Computed values

r2SCAN+rVV10 gives SnMoO3 [Pc] a volume per atom of 13.3 Å³/atom. DFT-r2SCAN predicts that GaCuMn6N2 [Amm2, orthorhombic] has a volume per atom of 12.1 Å³/atom. r2SCAN+rVV10 predicts that NdTiTe3 [Pnma] has a volume per atom of 28.9 Å³/atom. DFT-r2SCAN predicts that RuMnMg2N4 [C2221, orthorhombic] has a volume per atom of 9.4 Å³/atom. DFT-r2SCAN gives Sn3Au2Mn [P3m1, trigonal] a volume per atom of 24.1 Å³/atom. r2SCAN+U predicts that Co2V2O7 [Fdd2] has a volume per atom of 12.9 Å³/atom. In the lab, Co2V2O7 (P21/c) shows a volume of 11.71 Å³/atom (diffraction). DFT-r2SCAN predicts that VMg5O6 [P-3m1, trigonal] has a volume per atom of 9.4 Å³/atom. DFT-HSE06 gives RhSc2O5 [C2/c, monoclinic] a volume per atom of 11.5 Å³/atom. DFT-r2SCAN predicts that L12 Ni3Mn has a volume per atom of 11.2 Å³/atom. When Ni3Mn (Pm-3m) is measured, the volume is 11.60 Å³/atom (diffraction). r2SCAN+rVV10 gives Cu4AlP2 [P3m1] a volume per atom of 14.3 Å³/atom. r2SCAN+rVV10 predicts that Ge3Se4 [P21/m, monoclinic] has a volume per atom of 25.2 Å³/atom. r2SCAN+rVV10 predicts that AgC2Sb [Cc, monoclinic] has a volume per atom of 16.9 Å³/atom. r2SCAN+rVV10 gives Ni2InSb3 [P1] a volume per atom of 22.8 Å³/atom. r2SCAN+rVV10 gives TiAlSe3 [Cmc21, orthorhombic] a volume per atom of 23.3 Å³/atom. r2SCAN+rVV10 predicts that NbAuSbTe4 [Pnma, orthorhombic] has a volume per atom of 28.3 Å³/atom. DFT-r2SCAN gives NiPdCu2 [P4/mmm] a volume per atom of 12.2 Å³/atom. r2SCAN+U predicts that Ni2IrO5 [Cc] has a volume per atom of 10.4 Å³/atom. DFT-r2SCAN predicts that IrYLaO5 [C2/m, monoclinic] (NM calculation) has a volume per atom of 13.8 Å³/atom. r2SCAN+rVV10 gives NbNSe [Pmmn] a volume per atom of 18.6 Å³/atom. DFT-r2SCAN predicts that CuGe3 [P-3m1] has a volume per atom of 19.9 Å³/atom. DFT-r2SCAN predicts that PtPdY4 [Pmc21, orthorhombic] has a volume per atom of 25.4 Å³/atom. DFT-r2SCAN predicts that ZnAl2Si2 [C2/m] has a volume per atom of 17.5 Å³/atom. r2SCAN+rVV10 predicts that GeS2 [C2/c] has a volume per atom of 23.9 Å³/atom. In experiments on GeS2 (I-42d), the volume is 22.88 Å³/atom (diffraction). DFT-r2SCAN predicts that ordered Ba1.5Sr0.5ZnIrO6 [Pn-3m, cubic] has a volume per atom of 13.1 Å³/atom. r2SCAN+rVV10 predicts that ReUO6 [Pc, monoclinic] has a volume per atom of 15.8 Å³/atom. r2SCAN+rVV10 gives ZnCoPF [Pnma, orthorhombic] a volume per atom of 12.8 Å³/atom. r2SCAN+rVV10 predicts that CuC5 [P-3m1] has a volume per atom of 9.2 Å³/atom. DFT-r2SCAN gives GaCaBr3 [R-3c, rhombohedral] a volume per atom of 33.1 Å³/atom. DFT-r2SCAN predicts that BaGaSe2 [C2/m] has a volume per atom of 35.7 Å³/atom. r2SCAN+rVV10 gives CrPdSe3 [P21/m, monoclinic] a volume per atom of 19.8 Å³/atom. DFT-r2SCAN predicts that MAX-phase AlCr2C has a volume per atom of 11.3 Å³/atom. DFT-r2SCAN gives Ir4SnCeBa8O24 [R-3m, rhombohedral] a volume per atom of 14.4 Å³/atom.